DFT (r2SCAN) predicts that the (10-11) surface of CaZn2P2 [P-3m1] has an IP of 4.01 eV. As measured, CaZn2P2 (P-3m1) has an ionisation energy of 5 eV (powder, photoelectron yield spectroscopy).
r²SCAN+rVV10 gives Ni2Si(001) [Pnma] on Ga4GeO8(001) [C2/m] a shortest interatomic distance across the interface of 1.72 Å and an interfacial dipole energy of -1.17 eV.
r²SCAN+rVV10 with HSE06 band edges gives a Sr3BiN(110) [Pm-3m]/As2Te3(001) [C2/m] heterostructure a valence band offset E_v(film) − E_v(substrate) of 0.456 eV and a conduction band offset E_c(film) − E_c(substrate) of 0.515 eV.
r²SCAN+rVV10 predicts that Fm-3m Ag(100) on P4/mmm TiAl(110), fit 4 has a W_sep of 2.33 J/m^2, a shortest interatomic distance across the interface of 2.53 Å and a contact potential of 0.103 eV.
r²SCAN+rVV10 gives C2221 Y3TaO7(100) on Fm-3m NaBr(110) a W_sep of 0.900 J/m^2, a shortest interatomic distance across the interface of 2.18 Å and an interfacial dipole energy of -1.71 eV.
r²SCAN+rVV10 gives BaNb4O6(001) [P4/mmm] on CuGaO2(01-12) [R-3m] (remark: this method failed a lab check: work of separation) a W_sep of 1.32 J/m^2.
r²SCAN+rVV10 with HSE06 band edges gives an AlGaN2(100) [Pmc21] [wurtzite (11-20)]/HfO2(210) [Pca21] heterostructure a valence band offset E_v(film) − E_v(substrate) of 1.30 eV and a conduction band offset E_c(film) − E_c(substrate) of -0.351 eV.
r²SCAN+rVV10 gives rhombohedral Sc3Te4 [R3m] an E_form of -1.37 eV/atom.
r²SCAN+rVV10 with HSE06 band edges gives InGaZnO4(11-20) [R3m] with a NbAu2(10-10) [P6/mmm] overlayer (remark: this method failed a lab check: a barrier's change between two metals on one substrate) a Schottky barrier height for electrons of -0.0710 eV and a Schottky barrier height for holes of 3.06 eV.
r²SCAN+rVV10 predicts that the Ti(0001)/C-terminated antiperovskite-type Ti3AlC(111) interface has a W_sep of 5.15 J/m^2, an effective work of adhesion min(W_sep, 2γ_metal) of 4.81 J/m^2, a Young's contact angle of 0 ° and an interface distance d_int of 1.15 Å.
r²SCAN+rVV10 with HSE06 band edges gives a CdS(100) [F-43m]/MoTe2(0001) [P63/mmc] heterostructure a valence band offset E_v(film) − E_v(substrate) of -0.692 eV and a conduction band offset E_c(film) − E_c(substrate) of 0.210 eV. In experiments on the interface of MoTe2 with CdS, the valence band offset is 0.9 eV (MoTe2's edge is the higher, CdS(0001) film on MoTe2(0001), photoemission).
r²SCAN+rVV10 gives I41md TaP(001) on P21/c ZrO2(11-1) a shortest interatomic distance across the interface of 2.09 Å and an interfacial dipole energy of 0.894 eV.